DFT results

Formula  Space group  System  Functional  Remark  Result  observed
Sr$_3$NiPtO$_6$  R-3c  -  DFT-PBEsol  -  largest spin moment on one atom 1.500 μB  -
(10-10)-oriented V$_2$WB$_6$ surface  P6/mmm  9.0 Å film  DFT-r2SCAN  doubtful  density of states within about 0.2 eV of the Fermi level 0.547 states/eV per atom  -
(100)-oriented AgCuZn$_2$ surface  I-4m2  5.6 Å film  DFT (LDA)  doubtful: it includes the strain energy of another functional's geometry  surface energy 1.45 J/m2  -
(100)-oriented ordered LaP$_{0.2}$Sb$_{0.8}$ surface  I4/mmm  9.0 Å film  DFT-HSE06  -  computed band gap 0.18 eV  -
LaAg$_8$Te$_6$  R-3  In atom occupying an Ag lattice site (InAg) (7-fold site), 1 in 16  DFT-r2SCAN  -  density of states within about 0.4 eV of the Fermi level 0.143 states/eV per atom  -
Nb$_3$Au$_2$  I4/mmm  W atom occupying a Nb lattice site (WNb) (next to 2 Au and 12 Nb), 6.67% W  DFT-HSE06  -  density of states within about 0.4 eV of the Fermi level 0.477 states/eV per atom  -
BaSrAl2  Cmcm  (110) surface, 13.1 Å film  DFT (LDA)  -  density of states within about 0.2 eV of the Fermi level 0.937 states/eV per atom  -
güggenite (MgCu$_2$O$_3$)  -  P atom occupying a Mg lattice site (PMg), 1 in 8  DFT-r2SCAN  -  lattice constant a 4.046 Å; lattice constant b 9.439 Å; lattice constant c 3.104 Å; mean distance from the doped site to its 6 nearest neighbours 1.745 Å; change in volume per atom -0.829 %  -
PtTe2  P63mc  sheet, 2 layers  rev-vdW-DF2  -  work function 4.24 eV  PtTe2 (1T, P-3m1): work function 4.65 eV (single crystal, (001) face, ultraviolet photoelectron spectroscopy)
(0001)-oriented Zn$_2$Al$_3$ surface  P-3m1  11.5 Å film  DFT-r2SCAN  -  surface energy 0.72 J/m2  -
Sr$_4$Sn$_2$PO$_7$  Cmm2  far pair  DFT-r2SCAN  -  lattice constant a 8.811 Å; lattice constant b 8.752 Å; lattice constant c 12.16 Å; shortest distance between the two P atoms 4.864 Å  -
Na$_2$PbMnCl$_6$  R3  neutral Cl self-interstitial (Cl$_\text{i}$), 30-atom cell, from the pure elements  DFT-r2SCAN  -  formation energy 0.39 eV  -